formula	symmetry	case	method	remark	top zone-centre optical mode [cm⁻¹]	experiment
rock-salt ClNa	Fm-3m	-	DFT (PBEsol)	without LO-TO splitting	171	ClNa (Fm-3m): highest zone-centre phonon = 164 cm⁻¹ (film, far-infrared transmission)
cubic Au2GaHf	Fm-3m	-	DFT (PBEsol)	without LO-TO splitting	121	-
tetragonal Ga2GeMgN4	I-4	-	DFT (PBEsol)	without LO-TO splitting	694	-
trigonal B2NP	P3m1	-	DFT (PBEsol)	without LO-TO splitting	964	-
cubic BaO3Sn	Pm-3m	at a pressure of 10 GPa	DFT (PBE)	without LO-TO splitting	666	BaO3Sn (cubic perovskite, Pm-3m): highest zone-centre phonon = 723 cm⁻¹ (single crystal, LO3 mode, flux-grown, far-IR spectroscopy)
fluorite-type H2Nb	-	-2.4% uniaxial deformation along [001]	PET-OMat-S (machine-learned potential)	without LO-TO splitting	1297	-
rock-salt LaP	-	at a pressure of 4 GPa	DFT (PBEsol)	without LO-TO splitting	186	-
trigonal C2Mo2NTa	P-3m1	-	SevenNet-l3i5 (machine-learned potential)	without LO-TO splitting	628	-